Simulation summary

Calculations on W (Fm-3m) with PBE (remark: doubtful: the cell is unstable against strain in DFT) yield an elastic modulus C11 of 60.57 GPa, an elastic modulus C12 of 396.7 GPa and an elastic modulus C44 of -145.5 GPa.

With r²SCAN, we obtain for trigonal SnSi3O8 (P3m1) a CBM effective mass of 0.79 m_e.

With PBE, we obtain for elemental gallium-III a cell volume per atom of 18.9 Å3/atom. Measurements on Ga (Cmcm) find a volume of 18.68 Å³/atom (257 K, diffraction).

Calculations on cubic zinc chromite (Fd-3m) (-1.2% isotropic strain within the (001) plane) with optB86b-vdW+U (remark: not the ground state; doubtful: it includes the strain energy of another functional's geometry) yield an E_strained − E_unstrained of 6.018 meV per atom.

Calculations on delafossite AgLuO2 (R-3m) with PBE yield a calculated direct band gap of 2.923 eV.

With mBJ, we obtain for gallium monophosphide a direction-averaged hole mass m_h (harmonic mean) of 0.283 m_e. In experiments on it, the hole mass is 0.6 m_e (single value).

With PET-MAD-S 1.6+D3(BJ) (machine-learned potential), we obtain for monoclinic Sb4SeTe5 (C2/m) (remark: without LO-TO splitting) a highest Γ-point phonon frequency of 182 cm^-1.

Calculations on monoclinic AlGa2InAs4 (Cm) with HSE06@PBE yield a calculated direct band gap of 1.083 eV.

With MACE-MPA-0 (machine-learned potential), we obtain for orthorhombic ZnMgO2 (Pmmn) an E_form of -2.14 eV atom⁻¹.

Calculations on hexagonal nickel monoaluminide (P-6m2) with PBE yield a cell volume per atom of 12.6 Å3/atom. In experiments on NiAl (Pm-3m), the volume is 11.96 Å³/atom (diffraction).

Calculations on monoclinic cuprous tetrachloroaluminate (P2/m) with LDA (remark: doubtful: it includes the strain energy of another functional's geometry) yield an E_form of -1.29 eV atom⁻¹.

Calculations on 19H-carborundum (P3m1) ((11-20) plane strained biaxially by +2.25%, remaining dimensions unchanged) with mBJ yield a calculated direct band gap of 3.977 eV. In the lab, unstrained SiC (3C, F-43m) shows a smallest direct gap of 6.0 eV (298 K).

With rigid-ion Morse (force field), we obtain for tetragonal SnTiSr2O6 (P4/mcc) (remark: doubtful) an energy relative to the I4/m ordering of 3.753 meV per atom.

Calculations on trigonal Zr3Sr2BaO9 (P-3m1) with HSE06 yield a calculated band gap of 4.80 eV.

With SevenNet-0 (machine-learned potential), we obtain for trigonal Zn6Hg2S7Se (P3m1) (-2% isotropic strain within the (11-20) plane) an E_strained − E_unstrained of 5.454 meV per atom and an average of the two in-plane principal stresses (tension taken as positive) of -1.943 GPa.

Calculations on rhombohedral CaSr (R-3m) with PET-OMat-S (machine-learned potential) yield a bulk modulus K of 13 GPa.